Calculated properties

LDA (VWN) run on CoAl7 (Fm-3m) finished: density of states within about 0.2 eV of the Fermi energy = 0.527 states/eV per atom
r2SCAN run on ordered Hg0.25Zn0.75S (P-43m) finished: ε(0) = 10.8
DSH+SOC run on CaCd2ZnSe4 (R3m) finished: computed band gap = 2.20 eV
r2SCAN run on CO2 (Pna2_1) finished: crystal density = 3.221 g cm⁻³, average nearest-neighbor distance ⟨d_NN⟩ = 1.384 Å, length of lattice vector a = 4.076 Å, b-axis length = 5.532 Å, c lattice constant = 4.025 Å, ⟨d_NN⟩ (C site, 4-fold coordination) = 1.394 Å; vs measured: CO2 (solid, Pa-3): density 1.53 g/cm³ (solid)
HSE06 run on CuI (F-43m), on the lattice of CuAt finished: computed band gap = 2.43 eV; vs measured: unstrained CuI (F-43m): band gap 2.95 eV
SevenNet-0+D3(BJ) (machine-learned potential) run on InSe (C2/m) finished: mean atomic volume = 29.8 Å3/atom
PBEsol run on CuAlGaO4 (Imma) finished: Poisson's ratio (Voigt–Reuss–Hill average) = 0.360, longitudinal sound speed in the polycrystalline material = 6.996 km/s, transverse elastic wave velocity in the polycrystal = 3.269 km/s, Debye temperature from elastic constants = 511.1 K
PBEsol+DMFT run on NiPt (R-3m) finished: long-time d-shell moment in the paramagnet (maximum over sites) = 0.518 μB, max. instantaneous d moment = 1.055 μB, quasiparticle mass renormalisation = 2.367
SOGGA run on NbAlCo4 (F-43m) finished: mean atomic volume = 11.7 Å3/atom
optB88-vdW run on Ca4SnAs (P4/mmm) finished: mean atomic volume = 31.5 Å3/atom
r2SCAN run on Al6P5As (P3m1) finished: mean atomic volume = 20.9 Å3/atom
RPA@r²SCAN run on CuAgGaBO4 (I-4) (remark: doubtful: the cell and its end members may not have kept one structure) finished: Ag2GaBO4–Cu2GaBO4 mixing energy (I-4 endmembers as reference) = 12.12 meV per atom
r2SCAN run on KNa3SiCN4 (Cm) finished: electron effective mass m* = 0.58 m0
EAM (force field) run on Fe4Ag5 (I4/mmm), on the lattice of Fe4Pt5 finished: min. optical phonon freq. at Γ (imag. as negative) = 81.99 1/cm
r2SCAN run on PbBiF5 (C2/c) finished: min. optical phonon freq. at Γ (imag. as negative) = -57.95 1/cm, mean electronic dielectric constant ε_∞ = 2.766, long-wavelength refractive index n_∞ averaged over polarisation directions = 1.663
r2SCAN run on Y3NiAg2 (P4/mmm) finished: mean atomic volume = 22.2 Å3/atom
r²SCAN+D3(BJ)-ATM run on VRhZn (P4/nmm), -1% biaxial strain in the (001) plane finished: E(ε) − E(0) = 2.279 meV per atom, mean in-plane stress σ_∥ (positive = tensile) = -2.691 GPa
r2SCAN run on HfLi (P4/nmm) (remark: doubtful) finished: Fermi-surface average of v_F = 3.739 10⁵ m/s
rVV10 run on Co4Al2InGe (Pmmm) finished: computed band gap = 0.00 eV
PBEsol+D3(BJ) run on BaSrAuBi (F-43m) (remark: doubtful: the gap is so narrow that the bands may be inverted) finished: hole effective mass m_h* harmonically averaged over directions = 0.147 m0
MACE-MPA-0 (machine-learned potential) run on LuWO4 (P2/c), +2.4% biaxial strain in the (010) plane, other dimensions held finished: min. optical phonon freq. at Γ (imag. as negative) = -66.82 1/cm
DD-PBE0 run on N (P63/mmc) finished: computed band gap = 14.47 eV; vs measured: N2 (Pa-3): optical gap 8.5 eV (film, 6 K, VUV absorption)
HSE06 run on Cr3Co (Pmmm) finished: computed band gap = 0.00 eV
PBEsol run on In2Al3GaP6 (P1) finished: mean atomic volume = 21.9 Å3/atom